DFT results

## tetragonal lead metastannate [I4/mcm]
DFT-HSE06 results
volume: 13.4 A^3/atom
expt.: PbSnO3 (Fd-3m): volume = 15.39 Å³/atom (diffraction)

## tetragonal Mn2FePtCo2 [P4mm]
DFT-PBEsol results
volume: 12.1 A^3/atom

## cubic xenon [Fm-3m], at 4.5 gigapascals
rVV10 results
computed band gap E_g: 5.81 eV
expt.: Xe (fcc, Fm-3m) at ambient pressure: band gap = 9.3 eV

## Cs2LiCrH6 [P-3m1]
WC results
magnetic moment: 0.30 μB/atom

## orthorhombic NbCu3Al [Cmcm], under uniaxial strain of +1.5% in the [001] direction, other dimensions fixed
DFT-HSE06 results
density of states within about 0.2 eV of the Fermi energy: 0.354 states/eV per atom

## tetragonal VCr2Mn3 [P4/mmm]
DFT-PBEsol results
volume: 11.0 A^3/atom

## trigonal Hf2N2Se [P-3m1]
DFT-HSE06 results
volume: 14.7 A^3/atom

## trigonal ZrP2O6H2 [P-3m1], under biaxial strain of +0.8% in the (0001) plane
HSE06+D3 results
lattice constant a: 5.487 angstrom
c lattice constant: 5.451 angstrom
theoretical density: 2.935 g/cm³
mean nearest-neighbor separation: 1.522 angstrom
shortest P nearest-neighbour distance: 1.391 angstrom
longest P bond length in the first coordination shell: 1.517 angstrom
expt.: unstrained ZrP2O6H2 (P-3m1): a = 5.418, c = 5.579 Å (diffraction)

## Cd5Mg3S7Te [Cm]
WC results
hole conductivity effective mass (directional harmonic mean): 0.468 m_e

## CdScPdNi [F-43m]
DFT-PBEsol results
remark: without LO-TO splitting
maximum zone-center phonon frequency (no LO-TO splitting): 220 cm⁻¹

## triclinic C4H20B4Cl2N2O6 [P-1], at 2 gigapascals
MACE-MPA-0+D3(BJ) (machine-learned potential) results
volume: 8.9 A^3/atom

## trigonal CsInBiH [P3m1]
vdW-DF-cx results
remark: doubtful: the gap is so narrow that the bands may be crossed or inverted
computed band gap E_g: 0.02 eV